indium bismuth sulfide (InBiS₂) (P3m1), at 1.5 GPa by GW (G0W0 from PBE) → computed band gap 1.21 eV
indium aluminum oxide (InAlO₃) (P6₃/mmc) by GW (G0W0 from PBE) → computed band gap 4.08 eV
ordered W₀.₅Mo₀.₅Se₂ (P-6m2), -1.2% biaxial strain in the (0001) plane by HSE06 → computed band gap 1.26 eV; vs experiment: W0.5Mo0.5Se2 (monolayer, P63/mmc): optical gap = 1.63 eV (monolayer, 12 K, photoluminescence)
ordered Ta₀.₅Nb₀.₅SeSI₂, 2D sheet, +1.5% uniaxial strain in its plane, at right angles to a shortest lattice vector by PBEsol → computed band gap 1.36 eV
HfO₂ (hafnium(IV) oxide) (P-3m1), +3.6% shear strain between [11-20] and [0001] by HSE06@PBE → computed band gap 6.27 eV; vs experiment: unstrained HfO2 (monoclinic, P21/c): band gap = 6.0 eV (approximate)
ordered Si₀.₅Ge₀.₅ (R3m) by PBEsol → computed band gap 0.41 eV; vs experiment: Si0.5Ge0.5 (alloy, amorphous): optical gap = 1.45 eV (film, hydrogenated a-Si,Ge:H, about 50 at.% Ge, glow discharge, Tauc plot)
ordered Hg₀.₇₅Zn₀.₂₅ (Pm-3m) by PBE+D4 → computed band gap 0.00 eV
RbInClBr (P4mm) by GW (G0W0 from PBE) → computed band gap 4.08 eV
InTe (indium(II) telluride) (C2/m) by PBEsol → computed band gap 0.00 eV; vs experiment: InTe (tetragonal TlSe-type, I4/mcm): band gap = 0.4 eV (77 K, scanning tunnelling spectroscopy)
strontium nickel germanide (SrNi₂Ge₂) (I4/mmm), +3% uniaxial strain along [001], other dimensions held by LDA → computed band gap 0.00 eV; vs experiment: unstrained SrNi2Ge2 (ThCr2Si2 type, I4/mmm): band gap = 0 eV (a metal, no gap)
PdPtGeSi (Pm), at 10 GPa by r²SCAN → computed band gap 0.00 eV
Al₂NP (P-4m2), +2.4% biaxial strain in the (110) plane by PBE → computed band gap 0.00 eV
SnSi5Ge5C (Pm), +2% uniaxial strain along [100] by PBEsol → computed band gap 0.00 eV
hexagonal cadmium monosulfide, +1% biaxial strain in the (0001) plane by GLLB-SC → computed band gap 2.46 eV; vs experiment: unstrained CdS (greenockite, P63mc): band gap = 2.4 eV
CoRu intermetallic (P3m1) by PBEsol → computed band gap 0.00 eV
Pb2SnTiO6 (P4/mmm) by PBE → computed band gap 1.84 eV
spinel Y₂CdS₄ by PBE0 → computed band gap 2.84 eV
ordered Hf₀.₅Zr₀.₅O₂ (P-4m2), -0.5% uniaxial strain along [001] by B3LYP → computed band gap 6.19 eV
hafnium molybdenum oxide (HfMoO₅) (Pm), +1.5% uniaxial strain along [100] by PBE0@PBE → computed band gap 3.07 eV
MgB₂I₈ (P-3m1) by PBE0@PBE → computed band gap 2.35 eV
ordered Al₀.₆Ga₀.₄P₀.₂As₀.₈ (R3m) by PBE+D3(BJ) → computed band gap 1.18 eV
rubidium niobium selenide (Rb₃NbSe₄) (I-42m), at 1.5 GPa by PBEsol → computed band gap 1.97 eV
InS (indium(II) sulfide) (Pnnm), +2.4% biaxial strain in the (100) plane by PBE → computed band gap 1.21 eV; vs experiment: unstrained InS (orthorhombic, Pnnm): band gap = 2.07 eV (4.2 K)
ordered Sn₀.₅Ge₀.₅O (P4/nmm) by HSE06@PBE → computed band gap 1.76 eV
cubic perovskite yttrium monoaluminate (Pm-3m), at 7.5 GPa by PBEsol → computed band gap 2.84 eV
cerium lanthanum oxide (Ce₂LaO₃) (P-3m1) by WC → computed band gap 0.00 eV
body-centered cubic elemental silicon (Im-3m) by optB88-vdW → computed band gap 0.00 eV; vs experiment: Si (adamantine, Fd-3m): band gap = 1.12 eV (300 K)
MoSeTe (P-6m2) by PBE0@PBE → computed band gap 1.68 eV
MnI₂ (manganous iodide) (P-3m1), at 8 GPa by LDA+U (remark: not the ground state) → computed band gap 1.46 eV; vs experiment: MnI2 (P-3m1): band gap = 4.4 eV (film, 1 layer, scanning tunnelling microscopy and spectroscopy)
CaSO₄ (anhydrous calcium sulfate) (F-43m) by PBE → computed band gap 4.96 eV
Cs₄H₄Se₃SO₁₆ (P1), +6.75% shear strain between [100] and [010] by HSE06@PBE → computed band gap 5.76 eV
ordered Mg₀.₃₇₅Cd₀.₃₇₅Zn₀.₂₅O (Pmm2) by HSE06@PBE → computed band gap 2.34 eV